First-principles data

ordered AlP₀.₂₅As₀.₅Sb₀.₂₅ (space group Pmm2), under uniaxial strain of +2.4% in the [100] direction; DFT-PBEsol; average volume per atom 24.0 Å³/atom
ordered Mg₀.₇₅Zn₀.₂₅O (space group P4/mmm), under uniaxial strain of -1.5% in the [001] direction; DFT (LDA); lowest zone-center optical phonon frequency (negative if imaginary) 148.4 cm⁻¹; ⟨ε∞⟩ 3.554; isotropically averaged refractive index n(λ → ∞) 1.885; ne − no -0.037
chalcopyrite magnesium silicon nitride (space group I4̄2d), under uniaxial strain of +3% in the [110] direction; DFT-PBEsol (remark: without LO-TO splitting); highest optical phonon frequency at Γ 860 cm⁻¹ [experiment: unstrained MgSiN2 (wurtzite-derived orthorhombic, Pna21): highest zone-centre phonon = 1026 cm⁻¹ (powder, Raman)]
Co (space group Fm-3m); DFT-PBE; ρ_calc 9.020 g/cm3; mean NN distance 2.485 angstrom; length of lattice vector a 3.514 angstrom; ⟨dNN⟩ (Co site, 12-fold coordination) 2.485 angstrom [experiment: density = 8.8 g/cm³ (fcc, 298 K), a = 3.544 Å (γ (β), face-centered cubic)]
WTiSi2 (space group Imm2), +1% uniaxial strain along [001], other dimensions held; DFT-PBEsol; theoretical bandgap energy 0.00 eV
In₃AlGa₂P₆ (space group P31m), +2% (0001) biaxial strain; DFT-PBEsol; length of lattice vector a 7.051 angstrom; length of lattice vector c 6.529 angstrom; ρ_calc 4.116 g/cm3; mean NN distance 2.425 angstrom; minimum first-shell coordination distance d_min of Ga 2.364 angstrom; largest Ga–ligand distance in the first coordination shell 2.452 angstrom
InAlN2 (space group R-3m); DFT-PBEsol; modulus of rigidity (Hill average) 134.7 GPa; VRH Young's modulus 334.1 GPa; stiffness matrix element C11 410.8 GPa; stiffness matrix element C12 133.5 GPa; stiffness matrix element C13 93.60 GPa
TiO2 (space group P42/nmc), at 16 GPa; CHGNet 0.3.0 (machine-learned potential); average volume per atom 9.4 Å³/atom [experiment: TiO2 (P42/mnm) at ambient pressure: volume = 10.41 Å³/atom (diffraction)]
Nb₆WC₂O₅ (space group P3m1); PET-OMAD-S (machine-learned potential); lowest zone-center optical phonon frequency (negative if imaginary) 25.17 cm⁻¹
ordered KTa₀.₅Nb₀.₅O₃ (space group P4/mmm), +2% (001) biaxial strain; DFT-PBEsol; lowest zone-center optical phonon frequency (negative if imaginary) -268.8 cm⁻¹; ⟨ε∞⟩ 6.130; isotropically averaged refractive index n(λ → ∞) 2.476 [experiment: KTa0.5Nb0.5O3 (alloy): refractive index = 2.275 (film, at 488 nm)]
Zn₆S₅Te (space group Cm), under uniaxial strain of -1% in the [100] direction; PET-OMAD-S (machine-learned potential); E(ε) − E(0) 0.548 meV per atom; σ (uniaxial, tension positive) -0.817 GPa
AlGa5P6 (space group Cm); GFN1-xTB (tight binding); average volume per atom 22.3 Å³/atom
In6NP3Sb2 (space group P3m1), -0.8% uniaxial strain along [1-100]; rSCAN (remark: doubtful: the k-mesh, or the interpolation on it, may be too coarse); density of states within about 0.4 eV of the Fermi energy 0.073 states/eV per atom
Rb₂Gd₂Ti₃O₁₀ (space group I4/mmm); PBE+U; net magnetic moment μ 0.82 μB per atom
alpha-aluminium phosphate, -2% (0001) biaxial strain; DFT (LDA) (remark: doubtful); reciprocal of the direction-averaged inverse hole effective mass 3.956 m_0
Ga₃NPAs (space group P3m1); TPSS; theoretical bandgap energy 0.00 eV